Calculated properties

HSE06@PBE run on baddeleyite-type hafnium oxide, at 9 GPa finished: theoretical direct band gap = 6.417 eV; vs observed: HfO2 (monoclinic, P21/c) at ambient pressure: smallest direct gap 5.61 eV (powder, 300 K, diffuse reflectance)
AM05 run on sodium germanate (Na₂GeO₃) (Cmc2₁), at 15 GPa finished: theoretical energy gap = 3.77 eV
MACE-MPA-0 (machine-learned potential) run on YLuTa2O8 (C2) (remark: without LO-TO splitting) finished: highest Γ-point phonon frequency = 789 cm^-1
GGA-PBEsol run on Nb₅C₆ (P6₃/mcm) finished: N(E) within ~0.4 eV of EF = 0.315 states/eV per atom
PET-OMat-S (machine-learned potential) run on Au3Cd (Fm-3m) finished: enthalpy of formation = -0.11 eV atom⁻¹
HSE run on GeC (P63/mmc) finished: theoretical energy gap = 1.02 eV
TPSS run on Al₂GaP₂As (P3m1) finished: mean atomic volume = 21.5 Å3/atom
GGA-PBEsol run on ordered W₀.₅Mo₀.₅O₃, two-dimensional crystal (remark: doubtful) finished: EA = 8.58 eV
GFN1-xTB (tight binding) run on NiAs-type aluminum phosphide finished: mean atomic volume = 17.6 Å3/atom
GGA-PBE run on MnNiCo₂ (I4/mmm) finished: density = 8.419 g/cm^3, average distance from each atom to its closest neighbor = 2.491 angstrom, unit-cell parameter a = 3.523 angstrom, Mn-site bond length averaged over the 12 nearest neighbours = 2.528 angstrom
GGA-PBEsol run on AuAg (Pm-3m) (remark: doubtful) finished: mean carrier speed at the Fermi energy = 11.16 10⁵ m/s
r²SCAN run on tungsten dinitride (WN₂) (P6₃/mmc) finished: theoretical energy gap = 1.33 eV
PBE+D3(BJ) run on ordered Hf₀.₅Zr₀.₅S₂ (P-3m1), -1.6% uniaxial strain along [1-100] finished: unit-cell parameter a = 3.576 angstrom, c-axis length = 11.50 angstrom, density = 5.141 g/cm^3, average distance from each atom to its closest neighbor = 2.533 angstrom, shortest Zr–neighbor distance in the first coordination shell = 2.540 angstrom, first-shell Zr bond distance (max.) = 2.552 angstrom
rev-vdW-DF2 run on 1T-platinum disulfide (P-3m1) finished: density = 7.913 g/cm^3, average distance from each atom to its closest neighbor = 2.404 angstrom, unit-cell parameter a = 3.587 angstrom, c-axis length = 4.882 angstrom, S-site bond length averaged over the 3 nearest neighbours = 2.404 angstrom; vs observed: density 7.66 g/cm³ (298 K), a = 3.543, c = 5.039 Å (Cd(OH)2 type, 293 K, X-ray powder diffraction)
GGA-PBE run on HfSi3C4 (P3m1), on the lattice of TiSi3C4 finished: average distance from each atom to its closest neighbor = 1.892 angstrom, Hf-site bond length averaged over the 4 nearest neighbours = 2.082 angstrom
GGA-PBE run on BiHfCaSrO₆ (F-43m) finished: density = 6.647 g/cm^3, average distance from each atom to its closest neighbor = 2.255 angstrom, unit-cell parameter a = 8.484 angstrom, Bi-site bond length averaged over the 6 nearest neighbours = 2.192 angstrom
SCAN run on AgCu2Sb (F-43m), at 4 GPa finished: N(E) within ~0.2 eV of EF = 0.277 states/eV per atom, mean carrier speed at the Fermi energy = 6.286 10⁵ m/s
GGA-PBE run on RuCoPd2Si8 (P2/m) finished: enthalpy of formation = -0.31 eV atom⁻¹
PET-MAD-S 1.6 (machine-learned potential) run on ordered Si₀.₅Ge₀.₂₅Sn₀.₂₅ (P-4m2), +1% biaxial strain in the (110) plane finished: min. optical phonon freq. at Γ (imag. as negative) = 88.59 cm^-1
GGA-PBEsol run on ordered Sn₀.₅Ge₀.₅Te (R-3m), +1% biaxial strain in the (11-20) plane (remark: doubtful: the gap is so narrow that the bands may be crossed or inverted) finished: theoretical direct band gap = 0.110 eV
r²SCAN run on MgSiAs2O8 (Amm2), -2% uniaxial strain along [010] finished: elastic strain energy = 4.605 meV atom⁻¹, uniaxial normal stress (compression negative) = -6.369 GPa
HSE06@PBE run on tungsten disulfide (WS₂), two-dimensional crystal, +1% biaxial strain in its plane finished: theoretical energy gap = 2.14 eV
GGA-PBEsol run on Fe4Ni (Fmmm), +2% biaxial strain in the (001) plane (remark: doubtful) finished: elastic strain energy = 8.926 meV atom⁻¹
GW (G0W0 from PBEsol) run on MgZnSSe (P3m1) finished: theoretical energy gap = 3.23 eV